Simulation summary

Compound	Space group	System	Method	Result	observed
AlN	P4$_{2}$/mnm, tetragonal	at 6 GPa	r2SCAN+rVV10	volume 10.5 Å³ per atom	AlN (P63mc) at ambient pressure: volume 10.43 Å³/atom (diffraction)
MnZnS$_{2}$	P$\bar{4}$m2, tetragonal	constrained to the MnZnSe$_{2}$ lattice	LDA+U	highest zone-centre vibration of the computed cell 302.7 cm⁻¹; largest spin moment on one atom 4.349 μB	-